Within G0W0 with the Bethe-Salpeter equation (from r2SCAN), rhombohedral Na3Mg2PCl4 (space group R-3m, #166) (remark: estimated for the indirect exciton, with the direct one at 4.06 eV) is found to have a calculated optical energy gap from BSE on top of G0W0 of 3.77 eV.
cubic Cs2NaInH6 (space group Fm-3m, #225) was studied in G0W0 with the Bethe-Salpeter equation (from r2SCAN) (remark: estimated for the indirect exciton, with the direct one at 3.28 eV), where its calculated optical energy gap from BSE on top of G0W0 equals 2.87 eV.
Sc4(SO4)5(S2O3) (space group P1) was studied in G0W0 with the Bethe-Salpeter equation (from r2SCAN), where its calculated optical energy gap from BSE on top of G0W0 equals 4.67 eV, its lowest direct exciton energy (G0W0+BSE) equals 4.68 eV and its calculated Eb of the optical-gap exciton equals 2.03 eV.
Within G0W0 with the Bethe-Salpeter equation (from r2SCAN), RbSc(SeO4)2 (space group P-3) is found to have a calculated optical energy gap from BSE on top of G0W0 of 5.66 eV, a lowest direct exciton energy (G0W0+BSE) of 5.75 eV and a calculated Eb of the optical-gap exciton of 2.01 eV.
Within G0W0 with the Bethe-Salpeter equation (from r2SCAN), NaBaH3 (space group I4/mcm) is found to have a calculated optical energy gap from BSE on top of G0W0 of 4.04 eV, a lowest direct exciton energy (G0W0+BSE) of 4.04 eV and a calculated Eb of the optical-gap exciton of 0.33 eV.
monoclinic Cs3PO4 (space group P21/m, #11) was studied in G0W0 with the Bethe-Salpeter equation (from r2SCAN), where its calculated optical energy gap from BSE on top of G0W0 equals 5.73 eV, its lowest direct exciton energy (G0W0+BSE) equals 5.73 eV and its calculated Eb of the optical-gap exciton equals 0.82 eV.
Within G0W0 with the Bethe-Salpeter equation (from r2SCAN), orthorhombic LiAlS2 (space group Pna21, #33) is found to have a calculated optical energy gap from BSE on top of G0W0 of 5.77 eV, a lowest direct exciton energy (G0W0+BSE) of 5.78 eV and a calculated Eb of the optical-gap exciton of 0.56 eV.
Within G0W0 with the Bethe-Salpeter equation (from r2SCAN), Cs2SrCaH6 (space group Fm-3m) is found to have a calculated optical energy gap from BSE on top of G0W0 of 5.01 eV, a lowest direct exciton energy (G0W0+BSE) of 5.01 eV and a calculated Eb of the optical-gap exciton of 0.63 eV.
vaterite-type YBO3 (space group C2/c) was studied in G0W0 with the Bethe-Salpeter equation (from r2SCAN), where its calculated optical energy gap from BSE on top of G0W0 equals 7.35 eV, its lowest direct exciton energy (G0W0+BSE) equals 7.37 eV and its calculated Eb of the optical-gap exciton equals 0.95 eV.
orthorhombic RbClO4 was studied in G0W0 with the Bethe-Salpeter equation (from r2SCAN), where its calculated optical energy gap from BSE on top of G0W0 equals 7.92 eV, its lowest direct exciton energy (G0W0+BSE) equals 7.94 eV and its calculated Eb of the optical-gap exciton equals 2.07 eV.
Within G0W0 with the Bethe-Salpeter equation (from r2SCAN), tetragonal LiBO2 (space group P41212, #92) is found to have a calculated optical energy gap from BSE on top of G0W0 of 10.11 eV, a lowest direct exciton energy (G0W0+BSE) of 10.11 eV and a calculated Eb of the optical-gap exciton of 1.08 eV. When LiBO2 (P21/c) is measured, the optical gap is 7.56 eV (vacuum-UV transmission cutoff).
BaMg2Mo3O12 (space group R-3c) was studied in G0W0 with the Bethe-Salpeter equation (from r2SCAN), where its calculated optical energy gap from BSE on top of G0W0 equals 4.59 eV, its lowest direct exciton energy (G0W0+BSE) equals 4.61 eV and its calculated Eb of the optical-gap exciton equals 2.49 eV.
Na2AlSi3O8(OH) (space group P-1) was studied in G0W0 with the Bethe-Salpeter equation (from r2SCAN), where its calculated optical energy gap from BSE on top of G0W0 equals 7.30 eV, its lowest direct exciton energy (G0W0+BSE) equals 7.32 eV and its calculated Eb of the optical-gap exciton equals 1.09 eV.
Within G0W0 with the Bethe-Salpeter equation (from r2SCAN), KHSeO3 (space group P-1) (remark: estimated for the indirect exciton, with the direct one at 5.61 eV) is found to have a calculated optical energy gap from BSE on top of G0W0 of 5.41 eV.
Within G0W0 with the Bethe-Salpeter equation (from r2SCAN), monoclinic Ba2AlH7 (space group C2/c, #15) (remark: estimated for the indirect exciton, with the direct one at 4.58 eV) is found to have a calculated optical energy gap from BSE on top of G0W0 of 4.44 eV.
Ba4O3(OH)2 (space group P-3m1) was studied in G0W0 with the Bethe-Salpeter equation (from r2SCAN), where its calculated optical energy gap from BSE on top of G0W0 equals 3.75 eV, its lowest direct exciton energy (G0W0+BSE) equals 3.75 eV and its calculated Eb of the optical-gap exciton equals 0.61 eV.